Simulation summary

formula	space group	system	method	remark	result	experiment
rock-salt ScN	Fm-3m	-	DFT-r2SCAN	-	volume 11 Å³/atom	volume = 10.94 Å³/atom (diffraction)
monoclinic In6Al2N7As	No. 8	-	DFT-r2SCAN	doubtful: it includes the strain energy of another functional's geometry	energy of formation -0.3 eV/atom	-
rhombohedral ordered In0.5Ga0.5AlO3	No. 146	under biaxial strain of -0.8% in the (0001) plane	DFT-PBE	-	calculated band gap 3.0 eV	-
rhombohedral lead silicofluoride	No. 148	-	SevenNet-0 (machine-learned potential)	-	elastic constant C44 22.86 GPa; Poisson's ratio (Hill average) 0.149; longitudinal speed of sound in a polycrystal 2.564 km/s; transverse speed of sound in a polycrystal 1.646 km/s; elastic Debye temperature 215.1 K	-